Computed values

- AlB2-type niobium diboride, at 6 GPa: r²SCAN mean atomic volume 9 Å³/atom
- HfRuPtSi2 in #119: r²SCAN mean atomic volume 15 Å³/atom
- BGaP2 in #115: GGA-PBEsol mean atomic volume 15 Å³/atom
- YAuGe in #186: GGA-PBEsol mean atomic volume 20 Å³/atom; vs measured: volume 20.52 Å³/atom (diffraction)
- B4 magnesium selenide, (0001)-plane biaxial strain: +1%: PET-OMat-S+D3(BJ) (machine-learned potential) mean atomic volume 26 Å³/atom
- B2NP in #115: GGA-PBEsol mean atomic volume 9 Å³/atom
- PbGe3O8 in #71: PET-OMAD-S (machine-learned potential) mean atomic volume 11 Å³/atom
- ordered In0.25Al0.75P in #121: DFT-LDA mean atomic volume 21 Å³/atom
- SrGaGeH in #156, (0001)-plane biaxial strain: +2%: PET-MAD-S 1.6 (machine-learned potential) mean atomic volume 20 Å³/atom
- tantalum diphosphide in #12: PET-OMAD-S (machine-learned potential) mean atomic volume 16 Å³/atom
- antifluorite sodium selenide, (001)-plane biaxial strain: +1%: SevenNet-0 (machine-learned potential) mean atomic volume 28 Å³/atom; vs measured: unstrained Na2Se (Fm-3m): volume 26.31 Å³/atom (diffraction)
- RhRu in #156: DFT-LDA mean atomic volume 13 Å³/atom